* B2 RuZr(110) surface (Pm-3m), 13.7 Å thick layer: PBEsol surface formation energy 2.3 J m⁻²
* Ga1 In2 P2 Sb1 (P3m1): PET-OMAD-S (machine-learned potential) B_0 57 GPa
* HgS (P63mc), (10-10) surface, 10.8 Å film: revTPSS EA 5.0 eV
* rubidium graphite (RbC8) (P6/mmm), N_C center (site 2 of 2), with 12.5% nitrogen: MS2 near-Fermi-level density of states (DOS, window half-width ≈ 0.4 eV) 0.203 states/eV per atom
* S2 Se2 Ta1 W1 (P-6m2), neutral V_Se center, 24-atom host supercell: r2SCAN+D3(BJ) (remark: doubtful) near-Fermi-level density of states (DOS, window half-width ≈ 0.4 eV) 0.394 states/eV per atom
* Al1 Cl4 Cr3 O4 (Amm2), two-dimensional (2D) nanosheet, 1L: rev-vdW-DF2 magnetization M 0.8 μB per atom
* fcc gold, Mn_Au center, substitution level 1/27: PBE electron spin polarization in an energy window around E_F -3.02 %, net spin magnetization integrated over the cell 4.801 μB, maximum site-projected spin moment 4.250 μB
* C1 N3 Ta2 W2 (Cmm2), neutral W_Ta center, supercell size: 32 atoms, reference: pure elements: WC (remark: doubtful: it includes the strain energy of another functional's geometry) energy of formation 1.7 eV
* carbon (C) (Fmmm), neutral C_i center, supercell size: 24 atoms, reference: pure elements: r2SCAN+rVV10 (remark: doubtful: it includes the strain energy of another functional's geometry) energy of formation 7.2 eV
* hafnium germanate (HfGeO4) (P2_1/c): SCAN formation enthalpy -2.8 eV per atom
* HfZr3Se8 (P-3m1), sheet, 1 layer: rev-vdW-DF2 (remark: doubtful: it includes the strain energy of another functional's geometry) formation enthalpy -1.3 eV per atom
* HgZnSe2 (P3m1), (11-20) surface, 6.2 Å film: PET-OMAD-S (machine-learned potential) surface formation energy 0.2 J m⁻²
* Al2 Cu1 (P-3m1), Sn_Al center, substitution level 1/18: PBEsol unit-cell edge length a 2.888 Å, length of lattice vector c 6.134 Å, avg. dopant–NN distance (12 neighbors) 2.877 Å, ΔV/V (per-atom volumes) 2.649 %
* zinc blende ZnSe(110) surface, 6.1 Å thick layer: PBE EA 3.8 eV [experiment: electron affinity = 4.12 eV ((110) face, photoemission ionisation energy minus band gap)]
* Cs2 H6 O6 Sn1 (R-3): PBE (remark: doubtful) hole effective mass (harmonic mean over directions) 4.458 m₀
* 2H-tungsten diselenide, Bi_W center, substitution level 1/8: LDA (remark: doubtful: it includes the strain energy of another functional's geometry) ΔE_sub 5.2 eV